{"formula": "MoN (molybdenum mononitride)", "sg": "P6₃/mmc", "case": "(101̄0) face, 7.4-Å-thick slab", "xc": "DFT-PBEsol", "mean distance to the nearest neighbour [Å]": 2.103, "distance between the film's outermost nuclei [Å]": 6.256, "shortest distance between two atoms [Å]": 2.083}
{"formula": "Pb₆SeTe₅", "sg": "P3̄m1", "xc": "DFT-PBEsol", "formation energy [eV per atom]": -0.40}
{"formula": "HgZn₂S₂Se", "sg": "Imm2", "case": "(100) face, 7.9-Å-thick slab", "xc": "PET-OMAD-S (machine-learned potential)", "surface energy [J/m²]": 0.33}
{"formula": "purple plague (Al2Au)", "sg": "Fm-3m", "case": "(111) surface, 13.9 Å film", "xc": "DFT-PBEsol", "mean distance to the nearest neighbour [Å]": 2.572, "distance between the film's outermost nuclei [Å]": 11.74, "shortest distance between two atoms [Å]": 2.544}
{"formula": "BiSc3Se2Te3S", "case": "neutral Se vacancy (next to 2 Bi and 4 Sc) in a sheet, 20-atom cell", "xc": "DFT-PBE", "height between the outermost atoms [Å]": 6.697, "mean outward shift of the defect site's first shell of neighbours [Å]": -0.004, "largest shift of a host atom [Å]": 0.415}
{"formula": "Hf3W3C5N", "sg": "P31m", "xc": "DFT (LDA)", "formation energy [eV per atom]": -0.40}
{"formula": "ZrMoS₄", "sg": "P6̄m2", "case": "neutral molybdenum-on-zirconium antisite, 24-atom simulation cell", "xc": "optB88-vdW", "density of states within about 0.4 eV of the Fermi level [states/eV per atom]": 0.324}
{"formula": "C₃Si₃N₈", "sg": "Pm", "case": "neutral vacant nitrogen site (site 4 of 8), 42-atom simulation cell", "xc": "PBE+D4", "net spin moment of the cell [μB]": 0.975, "largest spin moment on one atom [μB]": 0.471}
{"formula": "HfCoNiSi₂", "sg": "I4̄m2", "xc": "DFT-PBE", "magnetic moment [μB per atom]": 0.15}
{"formula": "CuPt-ordered InSb₀.₅As₀.₅", "case": "(112̄0) face, 6.7-Å-thick slab", "xc": "DFT (LDA)", "ionization energy [eV]": 4.94}
{"formula": "HfZrSn2Se8", "case": "sheet", "xc": "DFT-r2SCAN", "work function [eV]": 6.20}
{"formula": "TaWS2Se2", "sg": "Pm", "case": "sheet, 1 layer", "xc": "DFT-PBE", "remark": "doubtful: it includes the strain energy of another functional's geometry", "formation energy [eV per atom]": -0.79}
{"formula": "fluorite-type PtGa₂", "case": "lead-on-platinum substitution, on 1 of 8 sublattice sites", "xc": "MACE-MPA-0 (machine-learned potential)", "substitution energy [eV]": 2.42}
{"formula": "AgCuIn₄", "sg": "Cmme", "case": "(110) face, 4.7-Å-thick slab", "xc": "optB88-vdW", "remark": "doubtful", "density of states within about 0.2 eV of the Fermi level [states/eV per atom]": 0.477}
{"formula": "In₂AlAs₃", "sg": "P3m1", "case": "(112̄0) face, 4.3-Å-thick slab", "xc": "DFT-PBE", "electron affinity [eV]": 3.59}
{"formula": "MgSb2", "sg": "P21/m", "xc": "DFT-PBEsol", "volume [Å³ per atom]": 25.9}
{"formula": "orthorhombic platinum silicide", "case": "(100) face, 8.4-Å-thick slab", "xc": "PET-OMAD-S (machine-learned potential)", "surface energy [J/m²]": 1.66}
{"formula": "ZrCuSi2", "sg": "P4/nmm", "case": "(100) surface, 3.7 Å film", "xc": "DFT-PBEsol", "surface energy [J/m²]": 1.92}
{"formula": "chalcopyrite lithium gallium selenide", "expt.": "band gap 3.4 eV (powder, optical band gap)", "xc": "vdW-DF2", "calculated smallest direct gap [eV]": 2.163}
{"formula": "fluorite-type PtSn₂", "case": "(111) face, 14.9-Å-thick slab", "xc": "WC", "work function [eV]": 3.98}
{"formula": "Sn3SeTe2", "sg": "P-3m1", "case": "neutral Te interstitial, 24-atom cell, from the pure elements", "xc": "DFT-PBE", "remark": "doubtful: it includes the strain energy of another functional's geometry", "formation energy [eV]": 3.31}
{"formula": "ordered Ir₂NiPdGe₁.₅Si₂.₅", "sg": "Pm", "xc": "DFT-r2SCAN", "density of states within about 0.4 eV of the Fermi level [states/eV per atom]": 0.284, "energy of mixing from Ir4Ni4Ge3Si5 and Ir4Pd4Ge3Si5 in the Pm structure [meV/atom]": 10.36}
{"formula": "ordered Sr₀.₅Ca₀.₅AlO₃", "sg": "P4/mmm", "case": "neutral vacant oxygen site (site 2 of 2), 30-atom simulation cell", "xc": "DFT-PBE", "remark": "doubtful", "density of states within about 0.4 eV of the Fermi level [states/eV per atom]": 0.480}
{"formula": "Al7Te10", "sg": "R32", "case": "Si substituting for Al (site 3 of 3), 1 in 14", "xc": "PBE+D3(BJ)", "remark": "doubtful: the moment doesn't fit the electron count, so bands are partly filled on this k-mesh", "net spin moment of the cell [μB]": 0.817, "largest spin moment on one atom [μB]": 0.119}
{"formula": "NiPS₄", "sg": "C2/m", "xc": "r²SCAN+rVV10", "density of states within about 0.4 eV of the Fermi level [states/eV per atom]": 0.274, "spin polarisation near the Fermi level [%]": 87.37, "largest spin moment on one atom [μB]": 0.886}
{"formula": "ordered Ga₀.₅Al₀.₅P", "sg": "R3m", "case": "neutral vacant aluminum site, 28-atom supercell, referenced to the pure elements", "xc": "DFT-r2SCAN", "formation energy [eV]": 3.40}
{"formula": "SnO2", "sg": "P42/nmc", "case": "(100) surface, 14.4 Å film", "xc": "rigid-ion Morse (force field)", "surface energy [J/m²]": 1.80}
{"formula": "ZrSnS₂Te₂", "case": "nanosheet", "xc": "DFT-PBEsol", "work function [eV]": 5.41}
{"formula": "Mg₅ZnO₆", "sg": "Amm2", "case": "neutral vacant oxygen site (site 5 of 6), 48-atom simulation cell", "xc": "DFT-PBEsol", "mean outward shift of the defect site's first shell of neighbours [Å]": -0.019, "largest shift of a host atom [Å]": 0.293}
{"formula": "TiAl₂", "sg": "I4₁/amd", "xc": "SevenNet-l3i5 (machine-learned potential)", "formation energy [eV per atom]": -0.47}
{"formula": "AgSb₂AlTe₅", "sg": "P3m1", "case": "tin-on-aluminum substitution, on 1 of 4 sublattice sites", "xc": "rev-vdW-DF2", "density of states within about 0.4 eV of the Fermi level [states/eV per atom]": 0.281}
{"formula": "wurtzite cadmium selenide", "sg": "P6₃mc", "case": "(101̄0) face, 15.2-Å-thick slab", "xc": "DFT-PBE", "mean distance to the nearest neighbour [Å]": 2.645, "distance between the film's outermost nuclei [Å]": 13.16, "shortest distance between two atoms [Å]": 2.560}